Computed values

| crystal | space group | system | functional | remark | average volume per atom [Å3/atom] | measured |
|---|---|---|---|---|---|---|
| PtNiCu2 | C2/m | under an applied pressure of 4.5 GPa | EAM (force field) | - | 11.4 | - |
| Ga2InPSb2 | P3m1 | - | DFT-PBEsol | - | 27.6 | - |
| Ti2Mo3Ni | Cm | under an applied pressure of 3 GPa | MACE-MPA-0 (machine-learned potential) | - | 15.0 | - |
| ZrC | P63/mmc | - | DFT-PBE | - | 13.0 | ZrC (Fm-3m): volume = 12.98 Å³/atom (298 K, diffraction) |
| ordered In0.5Ga0.5S | P63mc | - | rVV10 | - | 24.8 | - |
| AlBSb2 | R3m | - | DFT (LDA) | - | 22.8 | - |
| Ba2SrTi3O9 | P3m1 | +0.75% (001) biaxial strain | MACE-MPA-0 (machine-learned potential) | doubtful: the cells may differ in a second way, such as a distortion that only some of them made, so their differences needn't come from the stated change | 13.3 | - |
| brannerite-type ZnV2O6 | - | -2.4% (001) biaxial strain | DFT-r2SCAN | - | 10.9 | unstrained ZnV2O6 (C2): volume = 11.07 Å³/atom (diffraction) |
| CaFe2TiO6 | R3 | - | DFT-PBEsol | - | 10.7 | - |
| Ni3Cu3Sn2 | R3m | under an applied pressure of 3 GPa | DFT-PBEsol | - | 12.9 | - |
| CaZrBi2 | R-3m | - | BLYP | - | 32.1 | - |
| Mg3Cd3Zn2O8 | Pmm2 | -1.5% biaxial strain in the (001) plane | MACE-MPA-0 (machine-learned potential) | - | 11.1 | - |
| TaWMo | Fmm2 | -1.5% (001) biaxial strain | MACE-MPA-0 (machine-learned potential) | - | 16.4 | - |
| Li5CoF8 | R-3m | - | PBE+U | - | 10.3 | - |
| B2 ZrRu | - | under an applied pressure of 2 GPa | DFT-r2SCAN | - | 17.2 | ZrRu (Pm-3m) at ambient pressure: volume = 17.16 Å³/atom (diffraction) |
| ZrPt2NiGe4 | Pm | - | DFT-PBEsol | - | 16.5 | - |
| K3LaI6 | Fm-3m | - | DFT-r2SCAN | - | 53.9 | - |
| Ga4PN3 | P-43m | under an applied pressure of 15 GPa | DFT (LDA) | - | 12.0 | - |
| CdCu2 | I4/mmm | - | r²SCAN+rVV10 | - | 14.2 | - |
| ordered SnS0.75Se0.25 | Cmmm | - | DFT-PBE | - | 26.0 | - |
| K3W4O12 | Im-3m | -1% uniaxial strain along [001] | DFT-PBEsol | - | 12.3 | - |
| wurtzite CdO | - | - | DFT-PBE | - | 17.2 | CdO (Fm-3m): volume = 12.95 Å³/atom (diffraction) |
| RuNiAl2 | Cmmm | P4/mmm site ordering, fraction of unlike pairs = 67% | PW91 | - | 12.9 | - |
| InAsO4 | P3121 | - | DFT-PBEsol | - | 14.9 | - |